When PdTi3O (space group #140) is calculated with r²SCAN, the crystal density is 6.46 g cm⁻³, the formation energy ΔEcp relative to the most competing phases is 19 meV/atom, the E_coh is 5.60 eV per atom and the density of states at the Fermi level is 0.65 per eV per atom. When Al2Cu4La (space group #139) is calculated with RPBE, the Cl adsorption energy (RPBE) is -1.748 eV. We ran r2SCAN+rVV10 on SnC6P2H18Cl4 (space group #14) and found that its volume per atom is 11.6 Å3/atom. In the lab, it shows a volume of 11.98 Å³/atom (188 K, diffraction). We ran HSE06 on a neutral O vacancy in Mg2GeO4 (space group Pnma) and found that its net magnetic moment of the vacancy supercell relative to the pristine supercell is 0.00 μ_B. We ran HSE06 on double perovskite WCaSr2O6 (space group #14) and found that its minimum vertical separation between the two lowest conduction bands near the CBM (HSE06, up to 5 eV) is 0.05 eV. We ran r²SCAN on In5Pd2Sc4 (space group #10) and found that its net spin moment is 0.00 μB/atom. When Sm3SbO3 (space group #12) is calculated with r2SCAN+rVV10, without spin-orbit coupling, averaged at 300 K, over all directions, the avg. mh* is 0.33 m_0. When Sn5Ti5O14 (space group #1) is calculated with r2SCAN+U+rVV10, the crystal density is 5.37 g cm⁻³ and the formation energy ΔEcp relative to the most competing phases is 208 meV/atom. When InPt7Si2 (space group #139) is calculated with r²SCAN, the shear elastic modulus is 69 GPa and the elastic modulus is 189 GPa. When germanium(IV) nitride (space group #159) is calculated with HSE06, the theoretical band gap is 3.86 eV. When Al72PO72N23 (space group #156) is calculated with HSE06, the theoretical band gap is 4.34 eV. When tantalum borate (space group #141) is calculated with evGW0, the theoretical band gap is 5.89 eV. We ran RPA, on RPBE's structures on a (1 1 1)-oriented Cu3Pt surface (space group #221) (sites: 1) and found that its RPA adsorption energy of CO is -1.38 eV. When ZrCu2Se3 (space group #12) is calculated with r²SCAN, the net spin moment is 0.00 μB/atom. When Nb2Ti2La2Ba3O15 (space group #164) is calculated with r²SCAN, the net spin moment is 0.00 μB/atom. When CuGePS (space group #29) is calculated with r2SCAN+rVV10, the formation energy from the elements is -0.28 eV per atom. We ran PBEsol on AlAg2Pd2 (space group #139) and found that its volume per atom is 15.1 Å3/atom. When the (001) surface of Ti2NbSi (space group Cmcm) is calculated with r²SCAN, the E_vac − EF is 2.82 eV. We ran an optimally tuned hybrid (PBE-based) on beta-gallia and found that its tuned fraction of short-range exact exchange is 27.6 % and its spread of the Wannier function used for tuning is 1.04 Å². When interstitial C (C_i) in molybdenum dinitride (space group #187) is calculated with r²SCAN (remark: with the framework broken), the binding energy for single-C insertion is -6.15 eV. We ran r2SCAN+rVV10 on the neutral Ga vacancy (V_Ga) in Ga2BaAs2 (space group #14) and found that its net magnetic moment of the vacancy supercell relative to the pristine supercell is 0.00 μ_B. We ran r²SCAN on anatase (titania) and found that its crystal density is 3.88 g cm⁻³, its formation energy ΔEcp relative to the most competing phases is -151 meV/atom and its E_coh is 6.78 eV per atom. In experiments on TiO2 (I41/amd), the density is 3.894 g/cm³ (anatase, 298 K) and the cohesive energy is 6.5625 eV per atom (anatase, 0 K). When a (1 3 0)-oriented AlCdCuS3 surface (space group #20) is calculated with r²SCAN, the specific surface energy is 0.57 J m⁻². When a (1 1 1)-oriented Ta3Ge2 surface (space group #127) is calculated with PBEsol, the specific surface energy is 1.93 J m⁻². We ran HSE06 on Dy3Rh8Sb4 (space group Fm-3m) (remark: 4f levels left out) and found that its theoretical band gap is 0.00 eV. We ran r2SCAN0 on LuSr26O27 (space group #225) and found that its net spin moment is 0.00 μB/atom. When GeAs4Te7 (space group P-3m1) is calculated with r2SCAN+rVV10, the formation energy from the elements is 0.00 eV per atom. When a single lead impurity atom in PbHf24Si15 (space group #44) is calculated with r²SCAN, the dopant solution energy is 1.37 eV, the E_sol(dopant) at the solubility limit is 1.37 eV, the change in supercell volume induced by a single dopant atom is 12.9 Å3 and the binding energy of the impurity-vacancy pair is 0.78 eV. We ran r²SCAN on Pr2MoC2 (space group P42/mnm) (remark: 4f moments left out) and found that its net spin moment is 0.00 μB/atom. We ran r2SCAN+rVV10 on Hg2SiS4 (space group #121) and found that its crystal density is 5.47 g cm⁻³, its formation energy ΔEcp relative to the most competing phases is 12 meV/atom and its E_coh is 3.09 eV per atom. We ran r²SCAN on a (0 1 3)-oriented BeMo2B surface (space group #38) and found that its specific surface energy is 3.50 J m⁻². We ran r²SCAN on Al3TaZr4 (space group #140) and found that its formation energy E_f of the most favorable swap defect between two different elements is 0.63 eV.